At the rev-vdW-DF2 level, WMoS<sub>2</sub>Se<sub>2</sub> (P-6m2) (remark: doubtful) shows a mean electron mass of 0.54 electron masses.

According to GW (G₀W₀@PBE), AlB<sub>2</sub>N<sub>3</sub> (Cm) (uniaxial [001] strain of +1%) has a calculated band gap of 4.22 eV.

At the GFN1-xTB (tight binding) level, zinc blende germanium carbide (uniaxial [111] strain of +2.4%) (remark: without LO-TO splitting) shows a top optical phonon of 596 cm⁻¹.

According to PBE+U, RbPtNiF<sub>5</sub> (Imma) has an energy of formation of -2.17 eV per atom.

According to DFT (LDA), niobium arsenide (I4<sub>1</sub>md) ((110) biaxial strain, ε = -1%) has an energy relative to the unstrained cell of 4.568 meV/atom and a mean in-plane stress, positive in tension of -4.444 GPa.

According to PET-OMAD-S (machine-learned potential), Hg<sub>6</sub>S<sub>3</sub>Te<sub>2</sub>Se (P31m) (remark: without LO-TO splitting) has a top optical phonon of 245 cm⁻¹.

At the DFT (r2SCAN) level, Rb<sub>4</sub>Cd<sub>3</sub>MnF<sub>12</sub> (R-3m) shows a largest spin moment on one atom of 4.610 μB.

At the DFT-PBE level, monoclinic aluminum niobate ((100) biaxial strain, ε<sub>∥</sub> = +4.5%, ε<sub>⊥</sub> = 0) (remark: doubtful) shows a hole mass (harmonic mean over directions) of 4.320 m_e.

At the DFT (LDA) level, LiIr<sub>6</sub>P<sub>4</sub> (P-6m2) (using the LiCo<sub>6</sub>P<sub>4</sub> cell parameters) shows a calculated band gap of 0.00 eV.

At the DFT-PBE level, ZrMoN2 (R-3m) (+6.75% shear strain between [0001] and [11-20]) shows a mean distance to the nearest neighbour of 2.164 Å, a shortest distance from Zr to its first shell of neighbours of 2.185 Å and a longest distance from Zr to its first shell of neighbours of 2.292 Å.

According to MACE-MPA-0 (machine-learned potential), B1 gallium nitride (remark: without LO-TO splitting) has a top optical phonon of 137 cm⁻¹. As measured, GaN (F-43m) has a highest zone-centre phonon of 552 cm⁻¹.

At the DFT (r2SCAN) level, Hf6NbC4N3 (R3m) (-2% biaxial strain in the (11-20) plane) shows a density of states within about 0.4 eV of the Fermi level of 0.194 states/eV per atom, an energy relative to the unstrained cell of 17.50 meV/atom and a mean in-plane stress, positive in tension of -12.11 GPa.